Computed values

Within HISS, BaBO3 in P1 (at 4.5 GPa) is found to have an average volume per atom of 14.1 A^3/atom. ZnCdAt₄ in P2/m was studied in HSE06+D3, where its average volume per atom equals 37.6 A^3/atom. CsRb₃AuI₂Cl in Pm was studied in SevenNet-l3i5+D3(BJ) (machine-learned potential), where its average volume per atom equals 45.0 A^3/atom. Ba₂CuO₄ (barium copper oxide) in I4/mmm was studied in WC, where its average volume per atom equals 14.6 A^3/atom. HgAsP in P3m1 was studied in rVV10, where its average volume per atom equals 26.3 A^3/atom. the Nb-Ru-Al compound NbRu₂Al in Fm3̄m was studied in vdW-DF3-opt1, where its average volume per atom equals 14.5 A^3/atom. As measured, it has a volume of 14.43 Å³/atom (diffraction). Within WC, LiAgIn2S4 in I-4 is found to have an average volume per atom of 23.2 A^3/atom. Within HSE12, PbHgS₂ (lead mercury sulfide) in P3m1 is found to have an average volume per atom of 30.3 A^3/atom. Ca2NiPtIn4 in Amm2 was studied in r²SCAN, where its average volume per atom equals 22.0 A^3/atom. Within PET-MAD-S 1.6 (machine-learned potential), GaAl₃N₄ (gallium aluminum nitride) in P4̄3m (biaxial ε_∥ = -0.75%, (001) plane) is found to have an average volume per atom of 10.6 A^3/atom. SrNi2Si2N in I4/mmm was studied in MACE-MPA-0 (machine-learned potential), where its average volume per atom equals 15.0 A^3/atom. AuMg3Zn2 in Amm2 was studied in GGA-PBEsol, where its average volume per atom equals 17.1 A^3/atom. AgCuTlInSe4 in I-4 was studied in r²SCAN, where its average volume per atom equals 26.8 A^3/atom. Cs₂Sn₂Br₅Cl in Pmc2₁ was studied in PET-OMAD-S+D3(BJ) (machine-learned potential), where its average volume per atom equals 32.8 A^3/atom. Within vdW-DF2, the Co-Pt-Ni-Al compound Co₂PtNiAl₂ in P4mm is found to have an average volume per atom of 13.2 A^3/atom. Ag2Pd2Ni in P2/m was studied in SevenNet-0 (machine-learned potential), where its average volume per atom equals 15.5 A^3/atom. Within r2SCAN+rVV10, Co₂P₂O₇ in C2/m is found to have an average volume per atom of 10.7 A^3/atom. Experimentally, it has a volume of 11.36 Å³/atom (298 K, diffraction). the Ti-Ru compound TiRu₂ in P6̄m2 was studied in LDA, where its average volume per atom equals 13.8 A^3/atom. Ba2MnZn2As2O2 in I4/mmm was studied in r2SCAN+rVV10, where its average volume per atom equals 19.0 A^3/atom. Within GGA-PBEsol, the Nb-Mo-Pd compound NbMoPd in P4/nmm (biaxial ε_∥ = -2%, (001) plane) is found to have an average volume per atom of 15.6 A^3/atom. SrPtAs in P-6m2 was studied in GGA-PBEsol, where its average volume per atom equals 23.1 A^3/atom. Au₄SnSiBi₄ in Pm (biaxial ε_∥ = +0.75%, (001) plane) was studied in HSE, where its average volume per atom equals 26.3 A^3/atom. Within LDA, Bi₂OS₂ in P4/nmm is found to have an average volume per atom of 21.1 A^3/atom. Within HSE03, MgZnSe₂ (magnesium zinc selenide) in P4̄m2 (at 4 GPa) is found to have an average volume per atom of 23.2 A^3/atom.